InY2 (#194) | r²SCAN | ΔHf -0.49 eV/atom
NbLi3O4 (#63) | r²SCAN+rVV10 | ΔHf -2.60 eV/atom
YSeF (#59) | r²SCAN+D4 | ΔHf -3.08 eV/atom
LuCsO2 (#186) | r²SCAN | ΔHf -2.83 eV/atom
RhBaSi3 (#107) | r²SCAN | ΔHf -0.54 eV/atom
IrRhO4 (#14) | GGA-PBEsol | ΔHf -0.91 eV/atom
GeB5O7F3 (#36) | r²SCAN | ΔHf -2.51 eV/atom
Ag2BaGeS4 (#121) | r²SCAN+rVV10 | ΔHf -0.93 eV/atom
ZnGa2P4 (C2) | r²SCAN | ΔHf -0.42 eV/atom
Na2LiNbS4 (I-4) | r²SCAN+rVV10 | ΔHf -1.28 eV/atom
PbBeF4 (I-42m) | r²SCAN+rVV10 | ΔHf -3.07 eV/atom
K2TiSi3O9 (P63/m) | r²SCAN | ΔHf -2.97 eV/atom; vs experiment: formation enthalpy -4395.1 kJ/mol, or -3.0368 eV/atom (wadeite, 298 K, drop-solution calorimetry)
Li2BiInSe4 (I-4m2) | r²SCAN+rVV10 | ΔHf -0.86 eV/atom
herzenbergite (SnS) | r²SCAN+rVV10 | ΔHf -0.51 eV/atom; vs experiment: formation enthalpy -100 kJ/mol, or -0.5182 eV/atom (298 K)
K2PoI6 (#225) | r²SCAN+rVV10 | ΔHf -0.87 eV/atom
TlNdS2 (Fd-3m) | r²SCAN+rVV10 | ΔHf -1.66 eV/atom
NiAs-type PtSb (P63/mmc) | GGA-PBEsol | ΔHf -0.41 eV/atom; vs experiment: formation enthalpy -105 kJ/mol (298.15 K, direct synthesis calorimetry)
Rb2Sr(SeO3)2 (R-3m) | r²SCAN | ΔHf -1.79 eV/atom
Li4Mg3In4Cl14 (Cmmm) | r²SCAN+rVV10 | ΔHf -1.77 eV/atom
LiCs2SbS4 (#5) | r²SCAN | ΔHf -1.07 eV/atom
Au2Ac (#191) | GGA-PBE | ΔHf -0.85 eV/atom
Sn2HgCaO6 (#31) | r²SCAN | ΔHf -1.85 eV/atom
Al2NaKO4 (#82) | r²SCAN | ΔHf -2.77 eV/atom
Cu2Pd3Ge4 (#194) | r²SCAN | ΔHf -0.14 eV/atom
Sn3AuSr (#129) | GGA-PBEsol | ΔHf -0.43 eV/atom
3R-WS2 (#160) | r²SCAN+rVV10 | ΔHf -0.92 eV/atom; vs experiment: WS2 (P63/mmc): formation enthalpy -259.4 kJ/mol (thermochemical tables)
PtNiS2 (#47) | r²SCAN | ΔHf -0.49 eV/atom
PbGeBr2Cl2 (#11) | rev-vdW-DF2 | ΔHf -0.94 eV/atom
Nb4CoCu (P4/mcc) | r²SCAN | ΔHf -0.01 eV/atom
InFeRh2 (#225) | r²SCAN | ΔHf -0.36 eV/atom
CrInTe3 (#161) | r²SCAN+rVV10 | ΔHf -0.35 eV/atom
ordered Cs0.5K0.5Au (#225) | r²SCAN | ΔHf -0.30 eV/atom